Relaxed structures from a DFT study of Hf on Ge's site in Ge (Fd-3m)

They can include metastable forms and reference structures, such as a clean host or a free molecule. Learned potentials proposed many of the starting structures, and made any amorphous part.

A periodic cell (Ge53Hf, charge -1, atomic moments summing to 0.6 μB), relaxed in r2SCAN:
54
Lattice="8.5147 -8.5147 0 8.5147 0 8.5147 0 -8.5147 8.5147" pbc="T T T"
Ge 4.976 -3.547 2.073
Ge 7.746 -6.281 2.152
Ge 2.229 -0.85 2.22
Ge 6.4 -7.8 3.522
Ge 3.564 -4.971 3.515
Ge 9.24 -10.706 3.575
Ge 7.817 -9.231 4.932
Ge 4.989 -6.399 4.92
Ge 10.629 -6.375 4.939
Ge 4.964 -0.693 4.942
Ge 2.122 -3.601 4.963
Ge 7.822 -3.497 4.958
Ge 12.057 -10.65 6.349
Ge 3.579 -7.793 6.314
Ge 6.393 -4.959 6.342
Ge 9.24 -13.502 6.365
Ge 6.39 -10.647 6.354
Ge 9.224 -7.807 6.366
Ge 2.171 -6.408 7.701
Ge 7.772 -0.662 7.735
Ge 7.814 -12.069 7.758
Ge 4.962 -9.221 7.756
Ge 10.645 -9.23 7.774
Ge 7.801 -6.382 7.77
Ge 13.478 -6.378 7.762
Ge 4.968 -3.551 7.756
Ge 10.629 -3.532 7.764
Ge 12.05 -13.472 9.148
Ge 14.906 -10.646 9.146
Ge 6.378 -13.466 9.188
Ge 3.566 -10.661 9.191
Ge 9.217 -10.647 9.202
Ge 6.37 -7.801 9.196
Ge 12.072 -7.805 9.197
Ge 9.229 -4.965 9.199
Hf 9.271 -16.337 9.335
Ge 10.639 -12.074 10.603
Ge 7.798 -9.216 10.61
Ge 13.506 -9.228 10.595
Ge 4.934 -6.382 10.594
Ge 10.647 -6.391 10.611
Ge 7.805 -3.538 10.597
Ge 14.893 -13.481 12.014
Ge 6.376 -10.635 12.04
Ge 12.064 -10.64 12.014
Ge 9.223 -7.804 12.043
Ge 12.066 -16.316 12.067
Ge 9.196 -13.441 12.076
Ge 13.478 -12.06 13.434
Ge 10.65 -9.234 13.443
Ge 7.793 -6.375 13.44
Ge 14.879 -16.316 14.854
Ge 12.052 -13.467 14.872
Ge 9.199 -10.614 14.889

A periodic cell (Ge53Hf, charge -2), relaxed in r2SCAN with forces of up to 0.11 eV/Å left:
54
Lattice="8.5147 -8.5147 0 8.5147 0 8.5147 0 -8.5147 8.5147" pbc="T T T"
Ge 4.978 -3.535 1.863
Ge 8.017 -6.574 2.323
Ge 1.931 -0.504 2.324
Ge 3.619 -4.902 3.454
Ge 9.201 -10.636 3.615
Ge 6.403 -7.838 3.608
Ge 4.969 -6.362 4.883
Ge 2.156 -3.558 4.892
Ge 7.781 -3.534 4.906
Ge 4.968 -0.73 4.898
Ge 7.758 -9.277 5.062
Ge 10.689 -6.332 5.074
Ge 9.257 -13.426 6.323
Ge 3.609 -7.769 6.316
Ge 12.061 -10.647 6.357
Ge 9.222 -7.808 6.42
Ge 6.385 -4.968 6.357
Ge 6.345 -10.683 6.505
Ge 2.239 -6.282 7.626
Ge 7.685 -0.821 7.636
Ge 7.801 -12.148 7.839
Ge 4.884 -9.221 7.835
Ge 10.654 -9.241 7.812
Ge 7.793 -6.373 7.812
Ge 13.566 -6.389 7.836
Ge 4.96 -3.556 7.781
Ge 10.645 -3.457 7.841
Hf 9.22 -16.322 9.03
Ge 12.073 -13.468 9.188
Ge 9.218 -10.669 9.225
Ge 14.877 -10.671 9.185
Ge 6.361 -7.806 9.224
Ge 12.087 -7.804 9.22
Ge 9.23 -4.941 9.221
Ge 6.552 -13.66 9.378
Ge 3.376 -10.468 9.378
Ge 10.644 -12.085 10.644
Ge 7.79 -9.237 10.631
Ge 13.506 -9.229 10.638
Ge 4.941 -6.383 10.643
Ge 10.664 -6.368 10.626
Ge 7.804 -3.525 10.641
Ge 6.326 -10.699 11.981
Ge 9.228 -7.801 12.027
Ge 12.048 -16.282 12.138
Ge 9.254 -13.483 12.141
Ge 14.895 -13.475 12.065
Ge 12.071 -10.649 12.065
Ge 13.483 -12.062 13.506
Ge 10.642 -9.213 13.463
Ge 7.815 -6.39 13.464
Ge 14.848 -16.346 14.834
Ge 9.201 -10.687 14.84
Ge 12.105 -13.436 15.024

A periodic cell (Ge53Hf, charge +2), relaxed in HSE06:
54
Lattice="8.5147 -8.5147 0 8.5147 0 8.5147 0 -8.5147 8.5147" pbc="T T T"
Hf 9.155 -7.873 1.534
Ge 7.44 -6 2.224
Ge 4.966 -3.548 2.184
Ge 2.514 -1.072 2.221
Ge 9.231 -10.7 3.514
Ge 6.322 -7.79 3.518
Ge 3.511 -5 3.536
Ge 7.855 -9.17 4.882
Ge 10.609 -6.426 4.881
Ge 4.895 -6.381 5.025
Ge 2.132 -3.615 5.023
Ge 7.792 -3.491 5.012
Ge 5.028 -0.722 5.014
Ge 6.414 -10.612 6.282
Ge 12.063 -10.646 6.361
Ge 9.232 -7.797 6.367
Ge 6.382 -4.966 6.362
Ge 9.225 -13.563 6.463
Ge 3.461 -7.8 6.466
Ge 7.848 -11.987 7.726
Ge 5.039 -9.18 7.728
Ge 13.418 -6.415 7.723
Ge 10.615 -3.616 7.721
Ge 10.65 -9.222 7.767
Ge 7.807 -6.379 7.767
Ge 4.957 -3.557 7.774
Ge 7.938 -0.585 7.942
Ge 1.952 -6.556 8.023
Ge 6.264 -13.349 9.005
Ge 3.678 -10.766 9.004
Ge 12.036 -13.505 9.162
Ge 9.235 -10.618 9.21
Ge 14.914 -10.632 9.153
Ge 6.41 -7.794 9.21
Ge 12.05 -7.804 9.205
Ge 9.225 -4.98 9.206
Ge 10.676 -12.035 10.586
Ge 7.83 -9.199 10.618
Ge 13.472 -9.239 10.583
Ge 4.992 -6.354 10.586
Ge 10.624 -6.405 10.616
Ge 7.788 -3.56 10.584
Ge 12.134 -16.317 12.026
Ge 9.234 -13.416 12.023
Ge 6.423 -10.609 12.044
Ge 14.917 -13.484 12.052
Ge 12.062 -10.624 12.052
Ge 9.228 -7.801 12.074
Ge 13.49 -12.054 13.424
Ge 10.648 -9.216 13.477
Ge 7.811 -6.383 13.477
Ge 12.049 -13.499 14.792
Ge 14.966 -16.319 14.948
Ge 9.229 -10.584 14.944

A periodic cell (Ge53Hf, charge -4), relaxed in HSE06:
54
Lattice="8.5147 -8.5147 0 8.5147 0 8.5147 0 -8.5147 8.5147" pbc="T T T"
Ge 7.89 -6.613 1.842
Ge 1.902 -0.629 1.853
Ge 5.054 -3.461 2.197
Ge 9.345 -10.615 3.549
Ge 6.42 -7.679 3.549
Ge 3.611 -4.904 3.615
Ge 7.819 -9.21 4.897
Ge 10.616 -6.413 4.875
Ge 5.042 -6.31 5.037
Ge 2.206 -3.47 5.035
Ge 7.951 -3.504 5.063
Ge 5.021 -0.551 5.072
Ge 9.282 -13.459 6.378
Ge 6.401 -10.623 6.356
Ge 9.223 -7.806 6.382
Ge 3.561 -7.748 6.379
Ge 12.171 -10.611 6.489
Ge 6.41 -4.86 6.495
Ge 6.984 -1.523 6.874
Ge 7.803 -12.061 7.781
Ge 4.958 -9.228 7.783
Ge 10.648 -9.213 7.813
Ge 1.898 -6.607 7.807
Ge 7.811 -6.386 7.814
Ge 13.42 -6.247 7.861
Ge 10.776 -3.617 7.861
Ge 5.095 -3.413 8.067
Ge 11.985 -13.562 9.061
Ge 9.226 -10.651 9.247
Ge 6.371 -7.806 9.247
Ge 6.412 -13.443 9.31
Ge 3.579 -10.625 9.31
Ge 12.056 -7.774 9.265
Ge 9.252 -4.984 9.267
Ge 15.316 -10.236 9.5
Ge 10.616 -12.173 10.604
Ge 4.855 -6.414 10.607
Ge 7.804 -9.223 10.669
Ge 13.485 -9.163 10.709
Ge 10.672 -6.361 10.724
Ge 7.865 -3.554 10.71
Ge 11.947 -16.433 11.987
Ge 9.11 -13.603 11.981
Ge 14.849 -13.499 12.003
Ge 12.045 -10.693 12.001
Ge 9.225 -7.804 12.123
Ge 6.441 -10.582 12.223
Ge 13.477 -12.065 13.452
Ge 10.708 -9.243 13.47
Ge 7.79 -6.317 13.468
Ge 12.035 -13.511 14.856
Ge 15.024 -16.095 15.142
Ge 9.434 -10.547 15.125
Hf 8.541 -8.498 16.94

A periodic cell (Ge53Hf, charge -3, net moment 1 μB), relaxed in HSE06:
54
Lattice="8.5147 -8.5147 0 8.5147 0 8.5147 0 -8.5147 8.5147" pbc="T T T"
Ge 7.879 -6.573 1.91
Ge 1.936 -0.644 1.911
Ge 5.036 -3.478 2.186
Ge 9.342 -10.636 3.567
Ge 6.4 -7.683 3.568
Ge 3.596 -4.921 3.598
Ge 7.819 -9.211 4.898
Ge 10.631 -6.399 4.891
Ge 5.022 -6.314 5.029
Ge 2.198 -3.498 5.028
Ge 7.914 -3.545 5.02
Ge 4.966 -0.596 5.019
Ge 9.278 -13.471 6.389
Ge 6.405 -10.621 6.359
Ge 3.556 -7.75 6.385
Ge 9.226 -7.802 6.372
Ge 12.148 -10.642 6.473
Ge 6.384 -4.878 6.478
Ge 6.92 -1.587 7.102
Ge 7.809 -12.059 7.78
Ge 4.964 -9.22 7.78
Ge 10.646 -9.22 7.794
Ge 1.936 -6.578 7.826
Ge 7.805 -6.385 7.794
Ge 13.476 -6.291 7.843
Ge 10.735 -3.56 7.841
Ge 5.099 -3.408 8.033
Hf 8.594 -16.946 8.535
Ge 12.009 -13.538 9.07
Ge 9.231 -10.649 9.239
Ge 6.377 -7.801 9.239
Ge 12.067 -7.787 9.234
Ge 9.241 -4.969 9.234
Ge 6.422 -13.445 9.297
Ge 3.579 -10.612 9.296
Ge 15.437 -10.113 9.683
Ge 10.63 -12.156 10.598
Ge 4.872 -6.402 10.6
Ge 7.806 -9.223 10.658
Ge 13.471 -9.155 10.725
Ge 10.675 -6.357 10.673
Ge 7.871 -3.567 10.723
Ge 11.959 -16.403 11.98
Ge 9.142 -13.582 11.982
Ge 14.852 -13.502 12.014
Ge 12.044 -10.692 12.012
Ge 9.236 -7.794 12.084
Ge 6.434 -10.592 12.195
Ge 13.483 -12.062 13.46
Ge 10.702 -9.223 13.457
Ge 7.81 -6.327 13.458
Ge 12.05 -13.497 14.876
Ge 14.965 -16.191 15.005
Ge 9.35 -10.58 15.008

A periodic cell (Ge53Hf, charge -2, net moment 2 μB), relaxed in HSE06:
54
Lattice="8.5147 -8.5147 0 8.5147 0 8.5147 0 -8.5147 8.5147" pbc="T T T"
Ge 7.973 -6.377 1.912
Hf 7.989 -9.028 1.978
Ge 2.123 -0.574 1.971
Ge 4.993 -3.526 2.129
Ge 3.573 -4.965 3.543
Ge 9.381 -10.688 3.612
Ge 6.354 -7.64 3.57
Ge 10.661 -6.364 4.922
Ge 7.866 -9.192 4.976
Ge 7.83 -3.514 4.982
Ge 5.009 -0.684 4.989
Ge 4.882 -6.385 5.059
Ge 2.155 -3.656 5.066
Ge 6.4 -10.617 6.332
Ge 12.09 -10.642 6.396
Ge 9.263 -7.76 6.389
Ge 6.388 -4.943 6.392
Ge 9.241 -13.594 6.492
Ge 3.428 -7.782 6.487
Ge 7.813 -12.039 7.746
Ge 4.969 -9.214 7.753
Ge 10.664 -9.208 7.797
Ge 7.818 -6.361 7.802
Ge 13.531 -6.343 7.76
Ge 4.892 -3.626 7.843
Ge 10.677 -3.499 7.764
Ge 1.715 -6.785 8.08
Ge 14.949 -10.592 8.974
Ge 11.899 -13.64 9.127
Ge 6.416 -13.439 9.223
Ge 3.576 -10.621 9.239
Ge 9.232 -10.643 9.214
Ge 6.379 -7.797 9.212
Ge 12.098 -7.756 9.19
Ge 9.266 -4.926 9.202
Ge 10.653 -12.097 10.605
Ge 7.822 -9.203 10.626
Ge 13.504 -9.195 10.558
Ge 4.93 -6.375 10.605
Ge 10.661 -6.368 10.619
Ge 7.841 -3.508 10.578
Ge 14.91 -13.446 11.981
Ge 12.093 -10.632 11.981
Ge 12.074 -16.353 12.063
Ge 9.185 -13.477 12.052
Ge 6.409 -10.62 12.076
Ge 9.244 -7.786 12.064
Ge 13.501 -12.039 13.416
Ge 10.699 -9.229 13.434
Ge 7.805 -6.325 13.429
Ge 14.983 -16.295 14.903
Ge 12.082 -13.456 14.869
Ge 9.237 -10.57 14.904
Ge 8.184 -8.848 16.335

A periodic cell (Ge53Hf, charge -2), relaxed in HSE06 with forces of up to 0.10 eV/Å left:
54
Lattice="8.5147 -8.5147 0 8.5147 0 8.5147 0 -8.5147 8.5147" pbc="T T T"
Hf 7.97 -9.061 1.971
Ge 7.953 -6.425 1.997
Ge 2.094 -0.587 2
Ge 4.989 -3.535 2.127
Ge 9.369 -10.777 3.571
Ge 6.265 -7.645 3.575
Ge 3.566 -4.946 3.577
Ge 7.826 -9.199 4.906
Ge 10.664 -6.369 4.909
Ge 7.844 -3.501 4.977
Ge 5.013 -0.672 4.975
Ge 4.883 -6.342 5.113
Ge 2.168 -3.629 5.111
Ge 6.399 -10.626 6.332
Ge 12.12 -10.615 6.417
Ge 9.25 -7.779 6.358
Ge 6.415 -4.906 6.419
Ge 9.222 -13.593 6.475
Ge 3.431 -7.804 6.473
Ge 7.806 -12.054 7.761
Ge 4.967 -9.223 7.763
Ge 10.657 -9.2 7.796
Ge 7.825 -6.375 7.796
Ge 13.523 -6.352 7.762
Ge 10.677 -3.514 7.761
Ge 4.945 -3.566 7.871
Ge 1.718 -6.794 8.022
Ge 15.014 -10.516 8.976
Ge 11.913 -13.628 9.071
Ge 6.414 -13.473 9.247
Ge 3.56 -10.631 9.249
Ge 9.233 -10.645 9.211
Ge 6.38 -7.798 9.211
Ge 12.083 -7.746 9.204
Ge 9.277 -4.945 9.204
Ge 10.666 -12.104 10.579
Ge 7.827 -9.201 10.622
Ge 13.468 -9.157 10.594
Ge 4.92 -6.365 10.58
Ge 10.668 -6.357 10.639
Ge 7.859 -3.565 10.586
Ge 12.08 -16.348 12.039
Ge 9.202 -13.462 12.044
Ge 14.891 -13.461 11.974
Ge 12.083 -10.649 11.973
Ge 6.41 -10.621 12.069
Ge 9.241 -7.784 12.072
Ge 13.497 -12.045 13.406
Ge 10.691 -9.245 13.426
Ge 7.782 -6.334 13.428
Ge 14.98 -16.301 14.918
Ge 12.085 -13.462 14.868
Ge 9.244 -10.564 14.923
Ge 8.282 -8.746 16.293

A periodic cell (Ge53Hf), relaxed in DD-RSH-CAM with forces of up to 0.13 eV/Å left:
54
Lattice="8.5147 -8.5147 0 8.5147 0 8.5147 0 -8.5147 8.5147" pbc="T T T"
Hf 8.071 -8.958 1.938
Ge 7.94 -6.325 1.977
Ge 2.188 -0.575 1.977
Ge 5.003 -3.511 2.117
Ge 3.567 -4.945 3.515
Ge 9.386 -10.693 3.57
Ge 6.339 -7.633 3.571
Ge 7.821 -9.204 4.938
Ge 10.67 -6.361 4.919
Ge 7.834 -3.489 4.964
Ge 5.028 -0.681 4.965
Ge 4.873 -6.331 5.064
Ge 2.18 -3.639 5.063
Ge 6.39 -10.639 6.339
Ge 12.103 -10.614 6.377
Ge 9.258 -7.771 6.358
Ge 6.415 -4.926 6.377
Ge 9.273 -13.58 6.478
Ge 3.45 -7.756 6.474
Ge 7.846 -12.036 7.743
Ge 4.991 -9.184 7.741
Ge 10.667 -9.202 7.779
Ge 7.825 -6.364 7.778
Ge 13.537 -6.351 7.762
Ge 4.876 -3.638 7.801
Ge 10.68 -3.496 7.762
Ge 8.107 -0.414 7.787
Ge 1.794 -6.724 8.058
Ge 14.935 -10.609 8.968
Ge 11.923 -13.62 9.133
Ge 6.417 -13.427 9.198
Ge 3.6 -10.612 9.199
Ge 9.245 -10.626 9.2
Ge 6.401 -7.784 9.199
Ge 12.104 -7.764 9.184
Ge 9.264 -4.927 9.182
Ge 10.666 -12.074 10.58
Ge 7.836 -9.193 10.603
Ge 13.524 -9.203 10.59
Ge 4.954 -6.364 10.581
Ge 10.664 -6.364 10.603
Ge 7.822 -3.507 10.585
Ge 14.906 -13.454 11.995
Ge 6.426 -10.604 12.048
Ge 12.09 -10.636 11.996
Ge 9.25 -7.777 12.041
Ge 12.106 -16.32 12.058
Ge 9.228 -13.44 12.058
Ge 13.491 -12.052 13.421
Ge 10.709 -9.19 13.424
Ge 7.839 -6.319 13.424
Ge 14.981 -16.283 14.879
Ge 12.084 -13.462 14.879
Ge 9.264 -10.568 14.88

A periodic cell (Ge53Hf, charge -1, net moment 1 μB), relaxed in DD-RSH-CAM with forces of up to 0.14 eV/Å left:
54
Lattice="8.5147 -8.5147 0 8.5147 0 8.5147 0 -8.5147 8.5147" pbc="T T T"
Hf 8.016 -9.012 1.979
Ge 7.943 -6.373 1.971
Ge 2.144 -0.567 1.961
Ge 5.008 -3.507 2.111
Ge 3.575 -4.935 3.526
Ge 9.393 -10.722 3.565
Ge 6.308 -7.625 3.577
Ge 7.832 -9.19 4.921
Ge 10.671 -6.362 4.897
Ge 7.85 -3.478 4.971
Ge 5.039 -0.665 4.97
Ge 4.883 -6.317 5.08
Ge 2.19 -3.625 5.076
Ge 6.402 -10.631 6.319
Ge 12.126 -10.608 6.389
Ge 3.452 -7.778 6.447
Ge 9.264 -7.766 6.353
Ge 6.419 -4.9 6.394
Ge 9.257 -13.58 6.454
Ge 7.834 -12.043 7.736
Ge 4.986 -9.201 7.735
Ge 13.544 -6.342 7.745
Ge 10.69 -3.493 7.743
Ge 10.673 -9.196 7.777
Ge 7.831 -6.359 7.776
Ge 4.91 -3.599 7.843
Ge 1.763 -6.762 8.004
Ge 15.005 -10.548 8.931
Ge 11.91 -13.636 9.088
Ge 6.422 -13.44 9.214
Ge 3.588 -10.612 9.213
Ge 9.246 -10.632 9.189
Ge 6.396 -7.787 9.188
Ge 12.112 -7.75 9.177
Ge 9.281 -4.924 9.174
Ge 10.664 -12.094 10.564
Ge 7.838 -9.192 10.596
Ge 13.52 -9.178 10.576
Ge 4.938 -6.367 10.566
Ge 10.677 -6.355 10.602
Ge 7.845 -3.518 10.563
Ge 12.099 -16.336 12.04
Ge 9.211 -13.447 12.042
Ge 14.904 -13.449 11.957
Ge 12.099 -10.643 11.956
Ge 9.256 -7.775 12.035
Ge 6.43 -10.601 12.053
Ge 13.501 -12.046 13.395
Ge 10.713 -9.217 13.397
Ge 7.818 -6.315 13.399
Ge 15.013 -16.28 14.896
Ge 12.09 -13.459 14.856
Ge 9.266 -10.538 14.898
Ge 8.252 -8.782 16.318

A periodic cell (Ge53Hf, charge +2), relaxed in DD-RSH-CAM with forces of up to 0.15 eV/Å left:
54
Lattice="8.5147 -8.5147 0 8.5147 0 8.5147 0 -8.5147 8.5147" pbc="T T T"
Hf 9.119 -7.909 1.631
Ge 7.422 -5.978 2.194
Ge 4.961 -3.552 2.212
Ge 2.537 -1.092 2.192
Ge 9.255 -10.708 3.508
Ge 6.315 -7.767 3.51
Ge 3.5 -5.011 3.554
Ge 10.6 -6.435 4.842
Ge 7.869 -9.155 4.852
Ge 4.883 -6.386 5.044
Ge 2.127 -3.628 5.044
Ge 7.792 -3.484 5.02
Ge 5.034 -0.723 5.022
Ge 6.422 -10.604 6.251
Ge 12.066 -10.647 6.363
Ge 9.238 -7.791 6.357
Ge 6.381 -4.963 6.363
Ge 9.221 -13.582 6.493
Ge 3.444 -7.803 6.495
Ge 7.847 -11.973 7.719
Ge 5.051 -9.183 7.72
Ge 13.406 -6.413 7.707
Ge 10.617 -3.629 7.705
Ge 10.652 -9.217 7.759
Ge 7.812 -6.377 7.759
Ge 4.958 -3.555 7.776
Ge 7.967 -0.555 7.973
Ge 1.913 -6.596 8.091
Ge 6.235 -13.323 8.98
Ge 3.704 -10.796 8.978
Ge 12.033 -13.507 9.16
Ge 9.237 -10.612 9.207
Ge 14.921 -10.626 9.154
Ge 6.415 -7.792 9.206
Ge 12.051 -7.8 9.203
Ge 9.229 -4.979 9.204
Ge 10.679 -12.028 10.582
Ge 7.833 -9.195 10.616
Ge 13.474 -9.235 10.583
Ge 4.998 -6.351 10.58
Ge 10.623 -6.406 10.615
Ge 7.793 -3.559 10.584
Ge 12.146 -16.331 12.01
Ge 14.924 -13.487 12.05
Ge 9.22 -13.404 12.009
Ge 6.43 -10.601 12.049
Ge 12.059 -10.617 12.05
Ge 9.228 -7.801 12.079
Ge 13.491 -12.053 13.409
Ge 10.648 -9.213 13.485
Ge 7.814 -6.382 13.485
Ge 12.041 -13.508 14.756
Ge 14.974 -16.319 14.959
Ge 9.229 -10.576 14.955

A periodic cell (Ge53Hf, charge -4), relaxed in DD-RSH-CAM:
54
Lattice="8.5147 -8.5147 0 8.5147 0 8.5147 0 -8.5147 8.5147" pbc="T T T"
Ge 7.908 -6.632 1.831
Ge 1.885 -0.608 1.84
Ge 5.059 -3.456 2.195
Ge 9.355 -10.609 3.543
Ge 6.424 -7.67 3.546
Ge 3.614 -4.9 3.614
Ge 7.82 -9.21 4.889
Ge 10.615 -6.415 4.868
Ge 5.044 -6.307 5.04
Ge 2.209 -3.468 5.038
Ge 7.958 -3.505 5.063
Ge 5.02 -0.543 5.072
Ge 9.287 -13.463 6.382
Ge 6.403 -10.62 6.355
Ge 9.222 -7.807 6.378
Ge 3.558 -7.744 6.383
Ge 12.178 -10.609 6.492
Ge 6.412 -4.852 6.499
Ge 6.974 -1.531 6.868
Ge 7.803 -12.064 7.781
Ge 4.955 -9.228 7.783
Ge 10.646 -9.215 7.812
Ge 1.897 -6.611 7.822
Ge 7.809 -6.389 7.812
Ge 13.421 -6.244 7.867
Ge 10.779 -3.617 7.867
Ge 5.101 -3.406 8.077
Ge 11.988 -13.559 9.058
Ge 9.226 -10.653 9.248
Ge 6.368 -7.807 9.248
Ge 6.422 -13.449 9.319
Ge 3.571 -10.615 9.319
Ge 12.054 -7.776 9.265
Ge 9.25 -4.986 9.268
Ge 15.316 -10.238 9.498
Ge 10.613 -12.18 10.605
Ge 4.848 -6.416 10.608
Ge 7.802 -9.225 10.67
Ge 13.485 -9.161 10.712
Ge 10.673 -6.361 10.728
Ge 7.867 -3.555 10.713
Ge 11.94 -16.443 11.982
Ge 9.1 -13.61 11.976
Ge 14.846 -13.5 12
Ge 12.043 -10.696 11.997
Ge 9.223 -7.806 12.126
Ge 6.441 -10.581 12.23
Ge 13.477 -12.064 13.452
Ge 10.709 -9.245 13.469
Ge 7.788 -6.315 13.468
Ge 12.033 -13.513 14.853
Ge 15.024 -16.096 15.143
Ge 9.433 -10.548 15.127
Hf 8.542 -8.497 16.927

A periodic cell (Ge53Hf, charge -3, net moment 1 μB), relaxed in DD-RSH-CAM:
54
Lattice="8.5147 -8.5147 0 8.5147 0 8.5147 0 -8.5147 8.5147" pbc="T T T"
Ge 7.891 -6.587 1.896
Ge 1.92 -0.634 1.897
Ge 5.041 -3.472 2.19
Ge 9.346 -10.636 3.564
Ge 6.401 -7.678 3.565
Ge 3.598 -4.918 3.596
Ge 7.819 -9.211 4.891
Ge 10.63 -6.4 4.89
Ge 5.025 -6.307 5.033
Ge 2.205 -3.494 5.031
Ge 7.92 -3.544 5.023
Ge 4.966 -0.589 5.021
Ge 9.279 -13.47 6.39
Ge 6.406 -10.619 6.356
Ge 9.224 -7.805 6.369
Ge 3.557 -7.749 6.386
Ge 12.155 -10.638 6.481
Ge 6.388 -4.87 6.487
Ge 6.908 -1.599 7.087
Ge 7.81 -12.057 7.779
Ge 4.965 -9.22 7.779
Ge 10.643 -9.221 7.794
Ge 1.934 -6.581 7.835
Ge 7.804 -6.389 7.794
Ge 13.475 -6.289 7.847
Ge 10.738 -3.561 7.845
Ge 5.106 -3.4 8.053
Hf 0.078 -8.432 8.507
Ge 12.01 -13.537 9.071
Ge 9.23 -10.65 9.242
Ge 6.376 -7.802 9.241
Ge 12.065 -7.788 9.233
Ge 9.24 -4.972 9.232
Ge 6.428 -13.445 9.3
Ge 3.579 -10.607 9.298
Ge 15.436 -10.115 9.674
Ge 10.626 -12.16 10.6
Ge 4.868 -6.406 10.602
Ge 7.805 -9.224 10.659
Ge 13.467 -9.156 10.725
Ge 10.676 -6.356 10.675
Ge 7.871 -3.572 10.723
Ge 11.949 -16.41 11.976
Ge 9.136 -13.59 11.98
Ge 14.848 -13.505 12.014
Ge 12.042 -10.695 12.012
Ge 9.236 -7.795 12.084
Ge 6.436 -10.589 12.205
Ge 13.482 -12.063 13.461
Ge 10.703 -9.223 13.457
Ge 7.811 -6.326 13.457
Ge 12.048 -13.499 14.875
Ge 14.97 -16.19 15.012
Ge 9.351 -10.574 15.016

A periodic cell (Ge53Hf, charge -2, net moment 2 μB), relaxed in DD-RSH-CAM with forces of up to 0.11 eV/Å left:
54
Lattice="8.5147 -8.5147 0 8.5147 0 8.5147 0 -8.5147 8.5147" pbc="T T T"
Ge 7.981 -6.383 1.905
Hf 7.984 -9.036 1.985
Ge 2.119 -0.564 1.96
Ge 4.994 -3.525 2.128
Ge 3.572 -4.966 3.541
Ge 9.391 -10.689 3.611
Ge 6.351 -7.63 3.572
Ge 10.662 -6.364 4.921
Ge 7.868 -9.189 4.969
Ge 7.83 -3.513 4.983
Ge 5.01 -0.683 4.991
Ge 4.874 -6.383 5.067
Ge 2.156 -3.662 5.072
Ge 6.401 -10.614 6.327
Ge 12.091 -10.641 6.397
Ge 9.262 -7.759 6.389
Ge 6.387 -4.942 6.394
Ge 9.247 -13.603 6.502
Ge 3.417 -7.776 6.498
Ge 7.815 -12.039 7.742
Ge 4.969 -9.212 7.75
Ge 10.664 -9.207 7.798
Ge 7.817 -6.361 7.803
Ge 13.533 -6.344 7.758
Ge 4.884 -3.632 7.846
Ge 10.676 -3.499 7.763
Ge 1.703 -6.797 8.097
Ge 14.95 -10.592 8.955
Ge 11.889 -13.651 9.12
Ge 6.42 -13.44 9.222
Ge 3.576 -10.619 9.238
Ge 9.233 -10.644 9.215
Ge 6.378 -7.797 9.213
Ge 12.101 -7.757 9.191
Ge 9.265 -4.924 9.203
Ge 10.655 -12.101 10.602
Ge 7.824 -9.202 10.626
Ge 13.513 -9.196 10.556
Ge 4.926 -6.373 10.602
Ge 10.66 -6.369 10.618
Ge 7.84 -3.5 10.574
Ge 14.91 -13.443 11.977
Ge 12.095 -10.632 11.977
Ge 12.073 -16.355 12.062
Ge 9.184 -13.478 12.051
Ge 6.41 -10.619 12.076
Ge 9.245 -7.786 12.067
Ge 13.501 -12.039 13.415
Ge 10.702 -9.228 13.435
Ge 7.806 -6.322 13.43
Ge 14.989 -16.299 14.907
Ge 12.083 -13.455 14.869
Ge 9.235 -10.566 14.907
Ge 8.192 -8.843 16.342

A periodic cell (Ge53Hf, charge -2), relaxed in DD-RSH-CAM:
54
Lattice="8.5147 -8.5147 0 8.5147 0 8.5147 0 -8.5147 8.5147" pbc="T T T"
Hf 7.955 -9.075 1.991
Ge 7.979 -6.43 1.975
Ge 2.09 -0.562 1.981
Ge 4.99 -3.535 2.127
Ge 9.387 -10.773 3.562
Ge 6.271 -7.622 3.568
Ge 3.565 -4.946 3.576
Ge 7.838 -9.186 4.896
Ge 10.668 -6.365 4.914
Ge 7.839 -3.501 4.982
Ge 5.013 -0.677 4.98
Ge 4.875 -6.344 5.118
Ge 2.165 -3.636 5.115
Ge 6.409 -10.614 6.321
Ge 12.117 -10.62 6.418
Ge 9.253 -7.776 6.361
Ge 6.41 -4.909 6.421
Ge 9.219 -13.601 6.485
Ge 3.422 -7.807 6.483
Ge 7.805 -12.048 7.757
Ge 4.971 -9.225 7.76
Ge 10.657 -9.201 7.797
Ge 7.824 -6.376 7.797
Ge 13.527 -6.35 7.762
Ge 10.679 -3.511 7.76
Ge 4.928 -3.583 7.878
Ge 1.7 -6.81 8.04
Ge 15.01 -10.526 8.958
Ge 11.896 -13.644 9.078
Ge 6.421 -13.472 9.247
Ge 3.561 -10.626 9.249
Ge 9.232 -10.645 9.211
Ge 6.378 -7.798 9.212
Ge 12.086 -7.745 9.2
Ge 9.279 -4.945 9.198
Ge 10.662 -12.106 10.582
Ge 7.828 -9.199 10.623
Ge 13.476 -9.155 10.588
Ge 4.918 -6.369 10.583
Ge 10.669 -6.358 10.637
Ge 7.858 -3.561 10.577
Ge 12.078 -16.351 12.045
Ge 9.198 -13.464 12.049
Ge 14.892 -13.457 11.969
Ge 12.088 -10.647 11.968
Ge 6.411 -10.62 12.069
Ge 9.244 -7.783 12.072
Ge 13.502 -12.041 13.405
Ge 10.692 -9.247 13.424
Ge 7.782 -6.333 13.425
Ge 14.984 -16.302 14.921
Ge 12.091 -13.457 14.868
Ge 9.242 -10.561 14.926
Ge 8.279 -8.749 16.311
